DFT results

We ran Stillinger-Weber (force field) on CdHg₄SeTe₄ (Imm2, No. 44) and found that its volume is 32.5 Å³ per atom.
When Pb₃As₂O₈ (C2/m, No. 12) is calculated with r2SCAN+rVV10, the volume is 14.7 Å³ per atom. Measurements on Pb3As2O8 (P21/c) find a volume of 15.04 Å³/atom (diffraction).